Calculated properties

We ran SevenNet-l3i5 (machine-learned potential) on Au1 La1 O3 (Pm-3m) and found that its bulk elastic modulus is 213 GPa.
We ran optB88-vdW on Hf1 S2 Se2 Sn1 (Cm) and found that its bulk elastic modulus is 31 GPa.
When N4 Nb3 Ta1 (Cm) is calculated with DFT-r2SCAN, the mean atomic volume is 10.9 Å^3/atom.
When Ca1 Co1 Ge1 Ru1 Si1 (P4mm) is calculated with DFT-r2SCAN, the near-Fermi-level density of states (DOS, window half-width ≈ 0.4 eV) is 0.598 states/eV per atom.
When RuCo2NiPtAl5 (Amm2) is calculated with r2SCAN+rVV10, the near-Fermi-level density of states (DOS, window half-width ≈ 0.2 eV) is 0.415 states/eV per atom.
When Ga1 Lu1 O1 Y6 (F-43m) is calculated with DFT-PBEsol, the mean atomic volume is 25.0 Å^3/atom.
We ran PET-OMat-S (machine-learned potential) on TiNb5Co4Ni2 (Imm2) and found that its mean atomic volume is 14.2 Å^3/atom.
We ran r2SCAN+rVV10 on Mn2CoN (P-6m2) (remark: doubtful: the run may have ended in a false, metastable or unconverged electronic or spin state) and found that its near-Fermi-level density of states (DOS, window half-width ≈ 0.2 eV) is 0.737 states/eV per atom, its mean Fermi velocity ⟨v$_F$⟩ is 2.413 10⁵ m/s, its DOS spin polarization near E$_F$ is 18.17 % and its maximum atom-resolved spin moment is 1.688 μ_B.
We ran DFT-PBEsol on Ga1 Hf6 In1 N1 (P3m1) and found that its mean atomic volume is 18.4 Å^3/atom.
When Ag2 Ir1 Ni1 (I4/mmm) is calculated with PET-OMat-S (machine-learned potential), the c$_{44}$ is 57.36 GPa and the ν (Hill average) is 0.421.
We ran DFT-r2SCAN on Hg3 S5 Zn2 (R3m) and found that its E$_f$ is -0.47 eV per atom.
We ran rMS-RPBEl on Hf2 Se5 Te1 Zr1 (P3m1) and found that its near-Fermi-level density of states (DOS, window half-width ≈ 0.2 eV) is 0.159 states/eV per atom.
We ran DFT (LDA) on H3PO4 (Cm) (at 1 GPa) (remark: doubtful: it relaxed to a cell whose proportions differ from the given one's by over 8%) and found that its mean atomic volume is 7.6 Å^3/atom. Experimentally, H3PO4 (P212121) at ambient pressure has a volume of 8.61 Å³/atom (295 K, diffraction).
When Hf1 Pt2 Se8 Sn1 (P2/m) ((001) in-plane biaxial strain of +1.5%) is calculated with r2SCAN+rVV10, the longest center-to-vertex distance in the Sn coordination polyhedron is 2.716 Å and the strain perpendicular to the (001) plane is -1.781 %.
When Pb3 Se1 Te2 (Cmmm) (under 8 GPa) is calculated with DFT-PBEsol, the mean atomic volume is 25.1 Å^3/atom.
When Al2 Co3 Ga1 (I4/mmm) (56% unlike-species pairs, I4/mmm ordering) is calculated with WC (remark: doubtful: it includes the strain energy of another functional's geometry), the energy difference ΔE with respect to the P4/mmm ordered configuration is 1.915 meV/atom.